Q: What does PET-MAD-S 1.6 (machine-learned potential) give for CdMgPF (P6̄m2, No. 187)?
A: The average volume per atom is 21 A^3/atom.

Q: What does TPSS give for ScAl3O6 (Cm)?
A: The average volume per atom is 10 A^3/atom.

Q: What does PBE+D3(BJ) give for β-GaSe (P63/mmc) (+1.6% biaxial strain in the (0001) plane)?
A: The average volume per atom is 25 A^3/atom.
When unstrained GaSe (P63/mmc) is measured, the volume is 24.13 Å³/atom (diffraction).

Q: What does PET-OMat-S (machine-learned potential) give for Ag2AuBi (F-43m)?
A: The average volume per atom is 21 A^3/atom.